{"compound": "GeMgN₄Sc₂", "space_group": "I-42m", "method": "DFT (r2SCAN)", "cell volume per atom [Å^3/atom]": 13}
{"compound": "Ag₂GeLaSn", "space_group": "I4mm", "method": "DFT (r2SCAN)", "cell volume per atom [Å^3/atom]": 23}
{"compound": "PdCu4Sb", "space_group": "F-43m", "method": "r2SCAN+SOC", "cell volume per atom [Å^3/atom]": 14}
{"compound": "Al₃Pt₅", "space_group": "Cmmm", "method": "vdW-DF-cx", "cell volume per atom [Å^3/atom]": 15}
{"compound": "Ca₂Ni₂Zn", "space_group": "Immm", "system": "-0.8% biaxial strain in the (100) plane", "method": "hybrid DFT (HSE06)", "cell volume per atom [Å^3/atom]": 19}
{"compound": "BaO₃Pd", "space_group": "P6₃mc", "method": "r2SCAN+D3(BJ)-ATM+SOC", "cell volume per atom [Å^3/atom]": 15}
{"compound": "BAl4As5", "space_group": "I-4", "method": "MACE-MPA-0 (machine-learned potential)", "cell volume per atom [Å^3/atom]": 21}
{"compound": "elemental sulfur", "space_group": "Cmcm", "method": "vdW-DF", "cell volume per atom [Å^3/atom]": 27, "measured": "S (Fddd): volume = 25.76 Å³/atom (298 K, diffraction)"}
{"compound": "CuNiZn₂", "space_group": "P4/mmm", "method": "r2SCAN+rVV10", "cell volume per atom [Å^3/atom]": 12}
{"compound": "MoTaW₈", "space_group": "P-1", "method": "hybrid DFT (HSE06)", "cell volume per atom [Å^3/atom]": 16}
{"compound": "AgIn₃La", "space_group": "I4mm", "method": "DFT (PBEsol)", "cell volume per atom [Å^3/atom]": 25}
{"compound": "chalcopyrite CGSe", "system": "+1.6% uniaxial strain along [100]", "method": "hybrid DFT (HSE06)", "cell volume per atom [Å^3/atom]": 22, "measured": "unstrained CuGaSe2 (I-42d): volume = 21.76 Å³/atom (293 K, diffraction)"}
{"compound": "YCu5", "space_group": "F-43m", "method": "optB86b-vdW", "cell volume per atom [Å^3/atom]": 14, "measured": "YCu5 (P6/mmm): volume = 14.81 Å³/atom (diffraction)"}
{"compound": "AgCu₂PS₄", "space_group": "Pmn2₁", "method": "DFT (r2SCAN)", "cell volume per atom [Å^3/atom]": 18}
{"compound": "ZrTiS6", "space_group": "Pm", "method": "PET-OMAD-S+D3(BJ) (machine-learned potential)", "cell volume per atom [Å^3/atom]": 18}
{"compound": "FeHfRh₂", "space_group": "P4/mmm", "method": "MACE-MPA-0 (machine-learned potential)", "remark": "not the ground state", "cell volume per atom [Å^3/atom]": 15}
{"compound": "BeMg₃SeTe₃", "space_group": "Pmm2", "method": "r2SCAN-L", "cell volume per atom [Å^3/atom]": 29}
{"compound": "AgCuGeHgSe₄", "space_group": "I-4", "system": "+1% biaxial strain in the (100) plane", "method": "DFT (PBEsol)", "cell volume per atom [Å^3/atom]": 24}
{"compound": "Hf2NbN3", "space_group": "Immm", "method": "HSE03+SOC", "cell volume per atom [Å^3/atom]": 11}
{"compound": "Ba2OsO6", "space_group": "P-3m1", "method": "MS0", "cell volume per atom [Å^3/atom]": 14}
{"compound": "Cu₃Sc", "space_group": "P6₃/mmc", "method": "r2SCAN+rVV10", "cell volume per atom [Å^3/atom]": 14}
{"compound": "CaSb₂Ti", "space_group": "R3m", "method": "DFT (PBEsol)", "cell volume per atom [Å^3/atom]": 26}
{"compound": "N₆Ta₅V", "space_group": "P-6", "method": "PET-OMAD-S (machine-learned potential)", "cell volume per atom [Å^3/atom]": 11}
{"compound": "CuZn2BS4", "space_group": "I-4", "method": "HSEsol", "cell volume per atom [Å^3/atom]": 16}